Computed values

DFT (PBEsol) predicts that a neutral Va_F center (3-fold site) in triclinic V2OF4 (P-1) (simulation box of 28 atoms) (remark: doubtful: it relaxed to a cell whose proportions differ from the given one's by over 8%) has a calculated largest spacing between adjacent energy levels near the Fermi level of 0.603 eV and a calculated energy gap between occupied and unoccupied states of 0.603 eV.
r²SCAN+rVV10 gives a Rb_Cs center (8-fold site) in tetragonal Cs3MnH5 (I4/mcm) (substituted fraction x = 1/12) a calculated largest spacing between adjacent energy levels near the Fermi level of 2.174 eV and a calculated energy gap between occupied and unoccupied states of 2.174 eV.
r²SCAN+rVV10 gives a P_Po center in cubic Ba2CdPoO6 (Fm-3m) (substituted fraction x = 1/4) a calculated largest spacing between adjacent energy levels near the Fermi level of 1.563 eV and a calculated energy gap between occupied and unoccupied states of 0.000 eV.
DFT-LDA gives eulytite (bismuth orthosilicate) a calculated largest spacing between adjacent energy levels near the Fermi level of 3.973 eV and a calculated energy gap between occupied and unoccupied states of 3.973 eV. Measurements on Bi4Si3O12 (I-43d) find an optical gap of 4.35 eV (single crystal, transmission cut-off wavelength).
PBE0-1/3 gives a Bi_Sb center (next to 3 Hf and 2 Mo) in monoclinic HfMoSb4 (Cm) (substituted fraction x = 1/32) (remark: doubtful) a calculated largest spacing between adjacent energy levels near the Fermi level of 1.104 eV and a calculated energy gap between occupied and unoccupied states of 1.104 eV.
HSE12s predicts that a W_Sn center in stannite-type copper cadmium tin selenide (substituted fraction x = 1/4) has a calculated largest spacing between adjacent energy levels near the Fermi level of 0.687 eV, a calculated energy gap between occupied and unoccupied states of 0.687 eV, a total magnetic moment per cell of 2 μB and a largest atomic spin magnetic moment of 1.353 μB. When undoped Cu2CdSnSe4 (I-42m) is measured, the band gap is 0.89 eV.
hybrid DFT (HSE06) predicts that an Al_Zn center in tetragonal Mg5ZnO6 (P4/mmm) (substituted fraction x = 1/4) has a calculated largest spacing between adjacent energy levels near the Fermi level of 4.057 eV and a calculated energy gap between occupied and unoccupied states of 0.000 eV.
DD-r²SCANH gives triclinic K2AsHF6 (P1) a calculated largest spacing between adjacent energy levels near the Fermi level of 9.993 eV and a calculated energy gap between occupied and unoccupied states of 9.993 eV.
BEEF-vdW gives P substituting for O (site 3 of 6) in VO3 (C2/m) (8.33% P) a calculated largest spacing between adjacent energy levels near the Fermi level of 0.450 eV and a calculated energy gap between occupied and unoccupied states of 0.000 eV.
hybrid DFT (HSE06) predicts that a 2D sheet of Na2PdCl6 (sodium hexachloropalladate(IV)) has a calculated largest spacing between adjacent energy levels near the Fermi level of 3.110 eV and a calculated energy gap between occupied and unoccupied states of 3.110 eV.
DFT (PBEsol) predicts that a Sb_Al center in chalcopyrite copper aluminum disulfide (substituted fraction x = 1/8) has a calculated largest spacing between adjacent energy levels near the Fermi level of 1.163 eV and a calculated energy gap between occupied and unoccupied states of 1.163 eV. When undoped CuAlS2 (I-42d) is measured, the band gap is 3.4 eV.
LAK gives a Sc_Al center in chalcopyrite silver aluminum sulfide (doped with 25% scandium) a calculated largest spacing between adjacent energy levels near the Fermi level of 2.691 eV and a calculated energy gap between occupied and unoccupied states of 2.691 eV. In the lab, undoped AgAlS2 (I-42d) shows a band gap of 3.13 eV (single crystal, room-temperature gap).
HSE06+D3(BJ) predicts that monoclinic ordered In7.5Ga4.5Te6Se5As (Cm) (near configuration) (remark: doubtful: the cells may differ in a second way, such as a distortion that only some of them made, so their differences needn't come from the stated change) has a calculated largest spacing between adjacent energy levels near the Fermi level of 0.822 eV and a calculated energy gap between occupied and unoccupied states of 0.822 eV.
vdW-DF3-opt1 predicts that ZnBF5 (C2/c) has a calculated largest spacing between adjacent energy levels near the Fermi level of 5.202 eV and a calculated energy gap between occupied and unoccupied states of 5.202 eV.
r²SCAN+D3(BJ)-ATM gives a neutral Va_Al center in monoclinic Ca2AlGeP (P21/m) (simulation box of 30 atoms) (remark: doubtful: the moment doesn't fit the electron count, so bands are partly filled on this k-mesh) a calculated largest spacing between adjacent energy levels near the Fermi level of 0.371 eV and a calculated energy gap between occupied and unoccupied states of 0.000 eV.
PBE0 predicts that an As_P center (site 2 of 4) in monoclinic ordered Ga1.25Al0.75NP (Pm) (substituted fraction x = 1/8) has a calculated largest spacing between adjacent energy levels near the Fermi level of 0.707 eV and a calculated energy gap between occupied and unoccupied states of 0.707 eV.
DFT (PBEsol) predicts that a Cd_Tl center (12-fold site) in monoclinic AgTl3Te2 (P21/c) (substituted fraction x = 1/12) has a calculated largest spacing between adjacent energy levels near the Fermi level of 0.310 eV and a calculated energy gap between occupied and unoccupied states of 0.000 eV.
HSE06+D3(BJ) gives an I_Se center (site 3 of 3) in trigonal MoSSe (P3m1) (substituted fraction x = 1/12) a calculated largest spacing between adjacent energy levels near the Fermi level of 0.740 eV and a calculated energy gap between occupied and unoccupied states of 0.000 eV. Measurements on MoSSe (Janus 1H monolayer, P3m1) find an optical gap of 1.75 eV (monolayer, 77 K, photoluminescence).
hybrid DFT (HSE06) predicts that a substitutional copper impurity at the boron site in c-boron phosphide (6.25% Cu) has a calculated largest spacing between adjacent energy levels near the Fermi level of 1.198 eV and a calculated energy gap between occupied and unoccupied states of 0.000 eV. Experiment gives undoped BP (F-43m) a band gap of 2.1 eV.
HISS predicts that a neutral Va_Mg center in orthorhombic CsMgAgS2 (Cmme) (simulation box of 30 atoms) has a calculated largest spacing between adjacent energy levels near the Fermi level of 2.942 eV, a calculated energy gap between occupied and unoccupied states of 0.000 eV and a largest atomic spin magnetic moment of 0.432 μB.
DFT (PBEsol) predicts that a neutral Al_In center (site 2 of 2) in orthorhombic Sc3In2AlN6 (Pmm2) (simulation box of 48 atoms) has a calculated largest spacing between adjacent energy levels near the Fermi level of 1.238 eV and a calculated energy gap between occupied and unoccupied states of 1.238 eV.
HSEsol gives a neutral In_Ga center in hexagonal ordered In0.5Ga0.5S (P63mc) (simulation box of 32 atoms) a calculated largest spacing between adjacent energy levels near the Fermi level of 1.908 eV and a calculated energy gap between occupied and unoccupied states of 1.908 eV.
DFT (PBEsol) predicts that monoclinic ordered AlAs0.4Sb0.6 (Cm) has a calculated largest spacing between adjacent energy levels near the Fermi level of 1.005 eV and a calculated energy gap between occupied and unoccupied states of 1.005 eV.
GW (G0W0@r²SCAN) predicts that orthorhombic MgCuVO4 (Cmcm) has a calculated largest spacing between adjacent energy levels near the Fermi level of 2.885 eV and a calculated energy gap between occupied and unoccupied states of 2.885 eV.